compound  space group  system  experiment  method  remark  result
Sr2MnO2F2  I4/mmm, #139  lattice parameters set to Sr2CuO2F2 values  -  HSE06  doubtful: the cells may be in different spin or electronic states, so their differences needn't come from the stated change  net magnetic moment 0.69 μB per atom
ordered AlP0.6As0.4  I-4m2, #119  -  -  GFN1-xTB (tight binding)  -  shear modulus (Hill average) 34.38 GPa; Young's modulus (Hill average) 88.42 GPa; elastic constant C11 122.8 GPa; elastic constant C12 30.64 GPa; elastic constant C13 53.84 GPa; elastic constant C33 97.82 GPa
Al2B3P4As  R3m, #160  -  -  HSE06  -  volume 15.4 Å³ per atom
KSe (dipotassium diselenide)  Cmce, #64  -  -  r²SCAN  without LO-TO splitting  highest zone-center phonon frequency 265 cm⁻¹
ordered AgBSe0.5Te1.5  C2, #5  -  -  PBEsol  -  hole mass (harmonic mean over directions) 0.189 m_e
Na2HgSiS3Te  Cm, #8  lattice parameters set to Ag2HgSiS3Te values  -  DD-RSH-CAM  -  computed band gap 2.29 eV
ordered Cd0.5Zn0.5GeSb2  I-4, #82  -  -  SevenNet-l3i5 (machine-learned potential)  -  elastic constant C44 12.15 GPa; Poisson's ratio (Hill average) 0.364; longitudinal speed of sound in a polycrystal 3.068 km/s; transverse speed of sound in a polycrystal 1.417 km/s; elastic Debye temperature 150.8 K
Al2GaB2P5  Cm, #8  -  -  r²SCAN+rVV10  -  hole mass (harmonic mean over directions) 0.325 m_e; energy of mixing from Al3B2P5 and Ga3B2P5 in the Imm2 structure -1.301 meV/atom
ordered Hg0.25Zn0.75Se0.75Te0.25  Pmm2, #25  -  -  PBEsol  -  transverse speed of sound in a polycrystal 1.913 km/s; elastic Debye temperature 217.6 K
TaNO  C2/m  -  -  r²SCAN  -  energy relative to the P21/c structure 38.93 meV/atom
Ti3C2Ga MAX phase  -  -  -  PET-OMAD-S (machine-learned potential)  without LO-TO splitting  highest zone-center phonon frequency 666 cm⁻¹
Ti2Co3NiAl6  I4mm, #107  -  -  r²SCAN  -  density of states within about 0.4 eV of the Fermi level 0.578 states/eV per atom; highest zone-centre vibration of the computed cell 389.9 cm⁻¹; energy of mixing from TiNi2Al3 and TiCo2Al3 in the P4/mmm structure 8.985 meV/atom
KClF6  R-3, #148  -  -  rMS-RPBEl  doubtful  computed band gap 3.35 eV
Ti3CuN  P63/mmc, #194  -  -  r²SCAN  -  density of states within about 0.2 eV of the Fermi level 0.697 states/eV per atom
Ti3Al5  Pmm2, #25  -  -  PBEsol  -  volume 16.1 Å³ per atom
NiSnF6  R-3, #148  -  volume 13.18 Å³/atom (diffraction)  HSEsol  -  volume 13.2 Å³ per atom
Na2SbInTe4  P2/m, #10  -  -  PBEsol  -  lowest optical phonon at the zone centre (negative if imaginary) 33.61 cm⁻¹
CsCl-type RhIn  Pm-3m, #221  -2% (001) biaxial strain  unstrained RhIn (Pm-3m): volume 16.32 Å³/atom (diffraction)  r²SCAN  -  volume 16.4 Å³ per atom
TiTaCSe2  P3m1  -  -  rVV10  -  volume 17.4 Å³ per atom
tetragonal potassium niobate  -  -  KNbO3 (Amm2): electronic permittivity 4.69, refractive index 2.33 (at 633 nm), size of the birefringence 0.1478 (single crystal)  r²SCAN  -  lowest optical phonon at the zone centre (negative if imaginary) -121.3 cm⁻¹; mean electronic relative permittivity 5.074; long-wavelength refractive index (mean over directions) 2.252; birefringence (extraordinary less ordinary index) -0.219
In3PO7  R3m, #160  -  -  r²SCAN+rVV10  doubtful  hole mass (harmonic mean over directions) 2.708 m_e
La2Mn2O3Te2  Immm, #71  -  -  HSE06  -  formation energy -2.33 eV per atom
Na3Eu2BiS6  C2/m, #12  -  -  HSE06  -  volume 23.7 Å³ per atom
ordered Mg2Ge0.5Sn0.5  R-3m, #166  -  -  LDA  -  shear modulus (Hill average) 33.86 GPa; Young's modulus (Hill average) 83.18 GPa; elastic constant C11 92.52 GPa; elastic constant C12 32.75 GPa; elastic constant C13 26.56 GPa; elastic constant C33 102.7 GPa